Computed values

When TiRh2Ga (space group Fm-3m) is calculated with rSCAN, the DOS within ~0.2 eV of E_F is 0.783 states/eV per atom and the Fermi velocity averaged over the Fermi surface is 2.669 10⁵ m/s.
We ran OFR2 on Ca2CuAgCoO2S2 (space group I-4m2) and found that its magnetization M is 0.2 μ_B/atom.
We ran rVV10 on C7H6ClNO4S (space group P-1) (-0.5% [001] uniaxial strain) and found that its unit-cell edge length c is 8.590 Å, its average nearest-neighbour interatomic distance is 1.248 Å, its minimum distance from H to its nearest neighbors is 1.088 Å and its longest center-to-vertex distance in the H coordination polyhedron is 1.099 Å. When C7H6ClNO4S (P-1) is measured, a = 6.975, b = 8.231, c = 8.789 Å (298 K, on the paper's own axes).
When L21 SnCuNi2 is calculated with DFT (PBEsol), the E_form is -0.2 eV atom⁻¹.
We ran PET-MAD-S 1.6 (machine-learned potential) on Hg2Be3S4Se (space group I-4m2) and found that its lowest optical-branch frequency at the BZ center (negative for an imaginary mode) is 24.99 1/cm.
We ran r²SCAN+D3(BJ) on ScSbSe3 (space group P2_1/m) and found that its CBM effective mass is 0.70 mₑ.
We ran DFT (PBEsol) on Sn3Hg3Se2Te4 (space group C2/m) (C2/m order with 50% unlike pairs) and found that its mean atomic volume is 27 Å³ per atom.
When UCs2O4 (space group I4/mmm) is calculated with DFT (r2SCAN), the mean atomic volume is 21 Å³ per atom.